crystal & space group & system & observed & method & remark & bulk modulus [GPa] \\
\hline
EuB$_{6}$ & #221 & - & bulk modulus 157 GPa (single crystal, 298 K, X-ray compression) & PBEsol, Reuss's bound at 300 K, on the crystal relaxed again in that & - & 152 \\
HoPO4 & I41/amd & - & bulk modulus 152 GPa (zircon, single crystal, 300 K, high-pressure single-crystal XRD) & BEEF-vdW, Reuss's bound, as under hydrostatic pressure & - & 130 \\
SnTi$_{2}$C MAX phase & - & - & bulk modulus 152 GPa (211 MAX phase, hexagonal, powder, 300 K, high-pressure synchrotron XRD in DAC) & hybrid DFT (HSE06) & - & 148 \\
delta-NbN & - & - & bulk modulus 319 GPa (on a polycrystal) & rev-vdW-DF2 & - & 320 \\
β-PdH & - & - & bulk modulus 159 GPa (X-ray diffraction to 100 GPa) & DFT (PBEsol) & - & 203 \\
AlB2-type VB$_{2}$ & #191 & - & bulk modulus 262 GPa (high-pressure X-ray diffraction) & r²SCAN0 & - & 325 \\
rock-salt TiN & - & - & bulk modulus 325 GPa (cubic) & r²SCAN+rVV10 & - & 303 \\
Ca$_{4}$GdO$_{10}$B$_{3}$ & #8 & - & - & r²SCAN0 & - & 112 \\
FeSiO$_{3}$ & #61 & - & bulk modulus 101 GPa (ferrosilite (orthorhombic pyroxene), single crystal, 298 K, adiabatic) & r²SCAN, Reuss's bound, as under hydrostatic pressure & - & 84 \\
titanite-type CaSi$_{2}$O$_{5}$ & - & single point on the r2SCAN geometry & bulk modulus 178.2 GPa (titanite A2/a, isothermal, A2/a phase stable above about 0.2 GPa, K' fixed at 4, high-pressure X-ray diffraction) & RPA & Reuss's bound; only a stand-in for this quantity & 174 \\
LiN$_{3}$ & #12 & - & bulk modulus 19.1 GPa (equation of state) & AM05, Reuss's bound, as under hydrostatic pressure & - & 24 \\
ulexite (NaCaB$_{5}$O$_{6}$(OH)$_{6}$·5H$_{2}$O) & - & - & - & HSEsol & - & 41 \\